| crystal | space group | case | functional | net magnetization [μB/atom] | observed |
|---|---|---|---|---|---|
| Cu2MnSn intermetallic | Cmcm, No. 63 | - | DFT (r2SCAN) | 0.9 | Cu2MnSn (Fm-3m): saturation moment per atom 1.02 μB (printed as average moment per Mn atom) |
| europium manganese cobalt arsenide EuMnCoAs2 | I-4m2, No. 119 | (100) facet, 7.9 Å thick layer | DFT-PBEsol | 1.8 | - |
| L12 Fe3Pt | Pm-3m | (111) surface, 6.4 Å film | WC | 2.2 | - |
| CoAgAl intermetallic | P3m1, No. 156 | (11-20) facet, 7.0 Å thick layer | DFT-PBE | 0.5 | - |
| B2 MnNi | Pm-3m, No. 221 | (110) facet, 10.1 Å thick layer | DFT-PBEsol | 2.2 | - |
| europium zinc arsenide EuZn2As2 | P-3m1, No. 164 | - | PBE+D3(BJ)+U | 1.4 | saturation moment per atom 1.4 μB (trigonal, single crystal, 2 K, VSM magnetization) |
| bcc Fe | Im-3m, No. 229 | (110) facet, 17.7 Å thick layer | DFT-PBE | 2.2 | - |
| titanium chromium nitride Ti2CrN3 | Immm, No. 71 | - | DFT-PBE | 0.3 | - |
| Fe2Co3 | C2/m | (001) surface, 7.9 Å film | DFT-PBEsol | 2.0 | - |
| MnNiTe2 | P-3m1 | (10-10) surface, 10.5 Å film | DFT-PBE | 0.9 | - |
| CoNiSi2 | Pmm2 | (110) surface, 6.5 Å film | DFT (LDA) | 0.0 | - |
| ZnGeFe4O8 | F-43m, No. 216 | - | PW91 | 1.3 | - |